At the GW (G₀W₀@PBEsol) level, LiH (Fm-3m) (-1% uniaxial strain along [111]) shows a calculated bandgap energy of 4.71 eV.

At the PW91 level, rhombohedral PbHfH6 (R-3m) (using the BaHfH6 cell parameters) shows an electronic density of states near the Fermi level (within about 0.2 eV) of 0.265 states/eV per atom.

According to revTPSS, LaPd5 (P6/mmm) has a ΔHf of -0.51 eV/atom.

According to HSE06@PBE, orthorhombic ordered Mg0.5Zn0.5O (Pmc21) (shear strain of +4.5% between the [001] and [100] directions) has a calculated bandgap energy of 3.80 eV. Experimentally, Mg0.5Zn0.5O (alloy, P63mc) has a band gap of 4.5 eV (film).

At the PBE level, tetragonal TaRuCoAl (P4mm) (+1.5% (001) biaxial strain) shows an electronic density of states near the Fermi level (within about 0.2 eV) of 0.509 states/eV per atom, an average electron speed at the Fermi level of 3.262 10⁵ m/s, a strain-induced change in total energy of 7.559 meV atom⁻¹ and a mean in-plane stress σ∥ (positive = tensile) of 5.931 GPa.

According to LDA, tetragonal strontium zirconate (SrZrO3) (P4mm) has a ΔHf of -3.76 eV/atom. In the lab, SrZrO3 (Pnma) shows a formation enthalpy of -1767.3 kJ/mol (298 K).

According to PBE, Ga2B2N3As (Pmm2) (on the lattice of Al2B2N3As) has an electronic density of states near the Fermi level (within about 0.2 eV) of 0.212 states/eV per atom.

At the GLLB-SC level, trigonal ordered W0.5Mo0.5S2 (P-3m1) (-1% (0001) biaxial strain) shows a calculated bandgap energy of 1.25 eV. Experiment gives unstrained W0.5Mo0.5S2 (alloy, P63/mmc) a band gap of 1.4 eV (photoluminescence at ambient conditions).

At the PBEsol level, YSc2In2N5 (Imm2) (+1.6% biaxial strain in the (001) plane) shows a strain-induced change in total energy of 7.615 meV atom⁻¹ and a mean in-plane stress σ∥ (positive = tensile) of 6.051 GPa.

At the PET-OMat-S+D3(BJ) (machine-learned potential) level, rhombohedral Bi2Se3 (R-3m) shows a wavenumber of the lowest-lying optical phonon at the Brillouin zone centre (negative if imaginary) of 41.27 cm⁻¹.

According to GFN1-xTB (tight binding), trigonal ordered Sn0.2Si0.8C (P3m1) has a single-crystal elastic constant C13 of 80.27 GPa, a single-crystal elastic constant C33 of 421.6 GPa and a single-crystal elastic constant C44 of 92.61 GPa.

At the PBEsol level, rhombohedral CsTe2O6 (R-3m) shows a volume per atom of 15.9 A^3/atom. In the lab, it shows a volume of 15.51 Å³/atom (110 K, diffraction).

At the PBEsol level, orthorhombic Ga4As3Bi (Pmm2) (+0.75% (001) biaxial strain) shows an electronic density of states near the Fermi level (within about 0.2 eV) of 0.019 states/eV per atom, a strain-induced change in total energy of 0.705 meV atom⁻¹ and a mean in-plane stress σ∥ (positive = tensile) of 0.695 GPa.

At the MEAM (force field) level, trigonal FeCoNi (P3m1) (+1% (0001) biaxial strain) shows a volume per atom of 11.4 A^3/atom.

According to PBEsol, monoclinic La4CuAlO8 (C2/m) (+2.4% (010) biaxial strain, out-of-plane dimension fixed) (remark: doubtful) has a conduction-band effective mass of 1.35 m_e.

At the rev-vdW-DF2 level, trigonal V2WMoTe8 (P3m1) (-1% (0001) biaxial strain) shows a unit cell dimension a of 3.523 Å, a unit-cell edge length c of 27.82 Å, a density ρ of 7.789 g/cm³, an average nearest-neighbor distance of 2.711 Å, a shortest center-to-vertex distance in the W coordination polyhedron of 2.734 Å and a longest W–neighbour distance in the first coordination sphere of 2.735 Å.